Calculated properties

When orthorhombic Zn₃PbS₂Se₂ [Cmm2] is calculated with PBEsol+D3(BJ) (remark: doubtful: it relaxed to a cell whose proportions differ from the given one's by over 8%; without LO-TO splitting), the highest-frequency Γ mode without LO–TO splitting is 362 1/cm.
We ran PBEsol on 1T-PdSe₂ and found that its V/N is 19.2 Å³ per atom. In the lab, PdSe2 (Pbca) shows a volume of 21.20 Å³/atom (diffraction).
We ran HSE06 on orthorhombic ordered Ti₂MnRh₂AuAl₁.₅Ga₀.₅ [Fmm2] (+3% uniaxial strain along [010], other dimensions held) and found that its density of states within about 0.4 eV of the Fermi energy is 0.265 states/eV per atom.
We ran r2SCAN on tetragonal Co₂CuIn₂ intermetallic [I4/mmm] (-1.2% uniaxial strain along [100]) and found that its density of states within about 0.2 eV of the Fermi energy is 0.631 states/eV per atom, its degree of spin polarisation around E_F is -65.96 % and its maximum site-projected spin moment is 1.771 Bohr magnetons.
When orthorhombic Ni₅Cu₂ intermetallic [Immm] is calculated with HSEsol, the density of states within about 0.2 eV of the Fermi energy is 0.246 states/eV per atom, the degree of spin polarisation around E_F is -19.35 % and the maximum site-projected spin moment is 0.957 Bohr magnetons.
When rhombohedral Mo₂Ba₆N₆O [R3̄] is calculated with HSE06, the heat of formation is -1.00 eV atom⁻¹.
When monoclinic ordered BiInSe₂Te₀.₂₅S₀.₇₅ [Pm] is calculated with r2SCAN0, the computed energy gap is 1.69 eV.
We ran HSE06@PBE on perovskite ZnKF₃ [Pm3̄m] (-1.2% biaxial strain in the (110) plane) and found that its computed minimum direct energy gap is 7.897 eV.
We ran MACE-MPA-0 (machine-learned potential) on monoclinic NaLu₂NbO₆ (sodium lutetium niobium oxide) [P2₁/c] (remark: without LO-TO splitting) and found that its highest-frequency Γ mode without LO–TO splitting is 717 1/cm.
We ran rev-vdW-DF2 on orthorhombic HfSe₃ (hafnium selenide) [Cmcm] (+0.5% biaxial strain in the (010) plane) and found that its V/N is 23.9 Å³ per atom.
When rhombohedral In₂CdSiO₆ [R3] (R3 order with 62% unlike pairs) is calculated with HSE06, the computed energy gap is 3.00 eV.
When tetragonal CoPdCu₄Zn₆ intermetallic [I4/mmm] is calculated with r2SCAN+rVV10, the heat of formation is -0.13 eV atom⁻¹.
When A15 Nb is calculated with r2SCAN, the ν_H is 0.478, the aggregate compressional wave velocity V_P is 4.660 km s⁻¹, the polycrystalline shear wave velocity is 0.956 km s⁻¹ and the Debye temperature from elastic wave velocities is 123.1 K. Measurements on Nb (Im-3m) find a Poisson's ratio of 0.397 (293 K, isotropic aggregate) and a longitudinal speed of sound of 4.92 km/s (polycrystal, 293 K). Measurements on Nb (bcc) find a Debye temperature of 275 K (mean value). Measurements on Nb (bcc, Im-3m) find a transverse speed of sound of 2.039 km/s (polycrystal, textured, <110> along BD).
We ran MACE-MPA-0 (machine-learned potential) on B2 AlRu [Pm3̄m] and found that its V/N is 13.6 Å³ per atom. As measured, it has a volume of 13.39 Å³/atom (diffraction).
When orthorhombic NbTiGe₂Si₂ [F222] is calculated with r2SCAN, the V/N is 15.1 Å³ per atom.
When tetragonal Ru₂PtNiBa₂Ge₄ [P4̄m2] (+0.75% biaxial strain in the (001) plane) is calculated with PBEsol, the density of states within about 0.2 eV of the Fermi energy is 0.426 states/eV per atom and the average in-plane stress (tensile positive) is 0.794 GPa.
We ran r2SCAN on CaGeC2O6 [R-3] and found that its D_calc is 3.175 g/cc, its mean distance to the closest neighbouring atom is 1.504 Å, its cell length a is 4.998 Å, its length of lattice vector c is 16.88 Å and its mean distance d_avg of the 6 nearest atoms from the Ge site is 2.343 Å.
We ran PBEsol+D3(BJ) on C6H10BrNO2 [P-1] and found that its computed minimum direct energy gap is 4.463 eV.
When trigonal ordered Ba₀.₅Sr₀.₅O [P3̄m1] is calculated with r2SCAN, the V/N is 18.7 Å³ per atom.
When hexagonal LaCeCu₂Ge₂ (lanthanum cerium copper germanide) [P6̄m2] is calculated with MACE-MPA-0 (machine-learned potential) (remark: without LO-TO splitting), the highest-frequency Γ mode without LO–TO splitting is 198 1/cm.
When In2GaSe2S [P3m1] is calculated with rev-vdW-DF2, the computed minimum direct energy gap is 0.316 eV.
We ran LDA on trigonal Li₇Ni₂ intermetallic [P3̄1m] and found that its lowest Γ-point phonon frequency excluding acoustic modes (imaginary reported as negative) is 65.27 1/cm.
We ran TM on CaZnOTe [P63mc] (on the lattice of SrZnOTe) and found that its computed energy gap is 1.70 eV.
When Mg2HgSe2Te [Cm] is calculated with optB88-vdW, the electron effective mass is 0.14 m0.
When orthorhombic Nb₂Rh intermetallic [Fmmm] is calculated with HSE06, the heat of formation is -0.32 eV atom⁻¹.
We ran PET-OMat-S (machine-learned potential) on TiCo5 [F-43m] and found that its lowest Γ-point phonon frequency excluding acoustic modes (imaginary reported as negative) is 44.06 1/cm.
When monoclinic C₆H₈P₂O₄ [P2₁/c] is calculated with r2SCAN+D3(BJ), the D_calc is 1.470 g/cc, the mean distance to the closest neighbouring atom is 1.145 Å, the cell length a is 3.854 Å, the cell parameter along the b axis is 7.243 Å, the length of lattice vector c is 16.92 Å and the lattice angle β of the conventional cell is 99.63 deg.
We ran r2SCAN on tetragonal La₃Pt₂O₇ (lanthanum platinum oxide) [I4/mmm] (on the lattice of La3Ni2O7) and found that its mean distance to the closest neighbouring atom is 2.081 Å and its mean distance d_avg of the 6 nearest atoms from the Pt site is 2.020 Å.
We ran mBEEF on monoclinic Ni₃AlZn₂Ga intermetallic [C2/m] and found that its computed energy gap is 0.00 eV.
When rhombohedral Tl₂BaSe₂O₈ [R3̄m] is calculated with SOGGA, the V/N is 16.6 Å³ per atom.
We ran LDA on orthorhombic ordered Ta₀.₇₅Nb₀.₂₅N [Imm2] and found that its computed energy gap is 0.00 eV.
We ran MACE-MPA-0 (machine-learned potential) on tetragonal Fe₄AlSi₃ (iron aluminum silicide) [P4/mmm] (-1.6% biaxial strain in the (100) plane) and found that its V/N is 10.2 Å³ per atom.